{"compound": "CsWH2Cl8", "space_group": "P-1", "method": "r2SCAN+U+rVV10", "cell volume per atom [Å³ per atom]": 24.7}
{"compound": "AlN0.933As0.067", "space_group": "P6_3mc, No. 186", "system": "random mixed crystal", "method": "r²SCAN", "cell volume per atom [Å³ per atom]": 11.0}
{"compound": "Zr5Ga2C3", "space_group": "R-3m", "method": "r²SCAN", "cell volume per atom [Å³ per atom]": 16.2}
{"compound": "rhombohedral lanthanum ferrite", "method": "r2SCAN+U", "cell volume per atom [Å³ per atom]": 12.2, "measured": "LaFeO3 (Pnma): volume 12.14 Å³/atom (275 K, diffraction)"}
{"compound": "LaTi0.5Ga0.5O3", "space_group": "Pnma, No. 62", "system": "random mixed crystal", "method": "r2SCAN+U", "cell volume per atom [Å³ per atom]": 12.3}
{"compound": "Ag4 Cd1 Ge2 S7", "space_group": "Cc, No. 9", "method": "r²SCAN", "cell volume per atom [Å³ per atom]": 22.7, "measured": "volume 22.37 Å³/atom (diffraction)"}
{"compound": "LaCu0.5Ga0.5O3", "space_group": "R-3c, No. 167", "system": "random mixed crystal", "method": "r²SCAN", "remark": "The cell didn't keep the structure that is given, since the atoms of one kind of site moved 0.19 Å together, so its values are those of a distorted form", "cell volume per atom [Å³ per atom]": 11.7}
{"compound": "LuV0.5Co0.5O3", "space_group": "Pnma", "system": "random alloy", "method": "r2SCAN+U", "cell volume per atom [Å³ per atom]": 10.7}